First-principles data

Calculations on Pd$_{3}$S$_{2}$ in R32, No. 155 with r²SCAN yield an atomic volume of 17.2 Å^3/atom.
With r2SCAN+rVV10, we obtain for NaBa$_{2}$La$_{5}$Zn$_{16}$Al$_{8}$ in P4/mmm, No. 123 an atomic volume of 21.7 Å^3/atom.
Experimentally, Ni(NO3)2 (Pa-3) has a volume of 10.85 Å³/atom (diffraction). With GGA-PBEsol, we obtain for Ni(NO3)2 in P-1 an atomic volume of 13.3 Å^3/atom.
Calculations on Zn5Si28P4 in P2/m with r2SCAN+rVV10 yield an atomic volume of 20.9 Å^3/atom.
With r²SCAN, we obtain for BaZrGe$_{3}$O$_{9}$ in P$\bar{6}$c2, No. 188 an atomic volume of 15.7 Å^3/atom.
Calculations on KNaSbAsF$_{10}$ in P$\bar{1}$, No. 2 with r2SCAN+rVV10 yield an atomic volume of 15.3 Å^3/atom.
With r2SCAN+rVV10, we obtain for Ti$_{2}$CCl$_{2}$ in R$\bar{3}$m, No. 166 an atomic volume of 15.4 Å^3/atom.
With r²SCAN, we obtain for Y7Cr8O24 in Cm an atomic volume of 10.9 Å^3/atom.
Calculations on Ca$_{3}$Lu$_{2}$O$_{6}$ in C2/m, No. 12 with r²SCAN yield an atomic volume of 14.4 Å^3/atom.
When MgMoO4 (C2/m) is measured, the volume is 13.23 Å³/atom (293 K, diffraction). Calculations on β-MgMoO$_{4}$ with HSE06 yield an atomic volume of 13.4 Å^3/atom.
Calculations on TiSi$_{6}$(BH$_{4}$)$_{4}$F$_{24}$ in I222, No. 23 with r2SCAN+rVV10 yield an atomic volume of 12.6 Å^3/atom.
Calculations on KNaHgTe in F-43m with r2SCAN+rVV10 yield an atomic volume of 30.7 Å^3/atom.
With r²SCAN, we obtain for Fe$_{7}$Pt in Im$\bar{3}$m, No. 229 an atomic volume of 12.3 Å^3/atom.
Calculations on IrPt4Cu9Ga2 in I4/mmm with r2SCAN+rVV10 yield an atomic volume of 12.8 Å^3/atom.
Experiment gives GdAlO3 (Pnma) a volume of 10.38 Å³/atom (295 K, diffraction). With r²SCAN, we obtain for GdAlO3 perovskite in Pnma an atomic volume of 10.4 Å^3/atom.
With r²SCAN, we obtain for Sn$_{2}$GeO$_{6}$ in Pbcn, No. 60 an atomic volume of 10.9 Å^3/atom.